Simulation summary

We ran LDA on Zr2AgAl [P4/mmm] (+1.5% uniaxial strain along [110]) and found that its atomic volume is 18 Å^3/atom.

We ran r²SCAN on AgGaSe$_{2}$ [P$\bar{4}$m2] (+1.6% uniaxial deformation along [110]) and found that its atomic volume is 25 Å^3/atom. When unstrained AgGaSe2 (I-42d) is measured, the volume is 24.26 Å³/atom (diffraction).

We ran r²SCAN+D4 on AgLi$_{2}$PS$_{2}$Se$_{2}$ [Fmm2] and found that its atomic volume is 21 Å^3/atom.

When Ca$_{4}$F$_{4}$STe [C2/m] is calculated with r²SCAN, the atomic volume is 20 Å^3/atom.

We ran MS0 on ScSi$_{2}$ [Cmcm] and found that its atomic volume is 17 Å^3/atom. Measurements on ScSi2 (P6/mmm) find a volume of 14.97 Å³/atom (diffraction).

We ran rev-vdW-DF2 on ClOTl [Pmmn] and found that its atomic volume is 21 Å^3/atom.

When AuSnBi [P3m1] is calculated with LDA, the atomic volume is 25 Å^3/atom.

When AgBaGaZn$_{2}$ [Imm2] is calculated with MACE-MPA-0 (machine-learned potential), the atomic volume is 23 Å^3/atom.

We ran MACE-MPA-0 (machine-learned potential) on BHf$_{3}$Ni$_{2}$Rh$_{3}$ [P$\bar{6}$2m] and found that its atomic volume is 15 Å^3/atom.

When ordered Zr$_{0.5}$Hf$_{0.5}$S$_{1.5}$Te$_{0.5}$ [P3m1] ((0001) in-plane biaxial strain of +1%) is calculated with r²SCAN+rVV10, the atomic volume is 25 Å^3/atom.

We ran MACE-MPA-0 (machine-learned potential) on Au$_{2}$BiIn [Pm] (remark: doubtful: it relaxed to a cell whose proportions differ from the given one's by over 8%) and found that its atomic volume is 24 Å^3/atom.

When O$_{3}$PbZr [Imma] is calculated with r²SCAN+rVV10, the atomic volume is 14 Å^3/atom. When O3PbZr (Pbam) is measured, the volume is 14.27 Å³/atom (100 K, diffraction).

We ran r²SCAN on AgPS [Pnma] (under an applied pressure of 4.5 GPa) and found that its atomic volume is 19 Å^3/atom.

We ran GGA-PBEsol on AlCuIrPt [Pmmm] and found that its atomic volume is 13 Å^3/atom.

We ran GGA-PBEsol on ordered Ga$_{0.75}$Al$_{0.25}$Sb [P3m1] and found that its atomic volume is 29 Å^3/atom.

We ran WC on Cu3VS3Se [R3m] (-0.75% uniaxial strain along [11-20]) and found that its atomic volume is 20 Å^3/atom.